First-principles data

ordered In0.25Sc0.5Al0.25N (P3m1, no. 156) / PBE / cell volume per atom: 13.9 Å^3/atom
W4S7Te (Cm), +1.6% uniaxial strain along [100] / GFN1-xTB (tight binding) / cell volume per atom: 17.6 Å^3/atom
tetragonal PbTiO3 / PBE / cell volume per atom: 14.1 Å^3/atom; vs measured: volume = 12.66 Å³/atom (90 K, diffraction)
PtAgCu (Imm2), at 3 GPa / PBEsol / cell volume per atom: 14.2 Å^3/atom
Hg2SnS3 (P-3m1, no. 164) / PET-OMat-S (machine-learned potential) / cell volume per atom: 22.5 Å^3/atom
FeCo3PtNi3 (Pmm2, no. 25), uniaxially strained by +1.2% along [010] / MACE-MPA-0 (machine-learned potential) / cell volume per atom: 11.9 Å^3/atom
Na6CSe (P-6m2, no. 187) / PBEsol / cell volume per atom: 22.4 Å^3/atom
InGa4P3As2 (R3m) / PET-OMAD-S (machine-learned potential) / cell volume per atom: 22.1 Å^3/atom
ordered BaSnSe1.5S0.5 (I4/mmm, no. 139), P = 1 GPa / LDA / cell volume per atom: 28.8 Å^3/atom
CsLiWO4 (F-43m, no. 216) / AM05 / cell volume per atom: 21.5 Å^3/atom
ordered W0.5Mo0.5STe (P-6m2, no. 187), biaxially strained by -1% in the (10-10) plane / rev-vdW-DF2 / cell volume per atom: 21.0 Å^3/atom
cubic perovskite CsHgF3 (Pm-3m, no. 221) / PBEsol / cell volume per atom: 19.2 Å^3/atom; vs measured: volume = 19.09 Å³/atom (diffraction)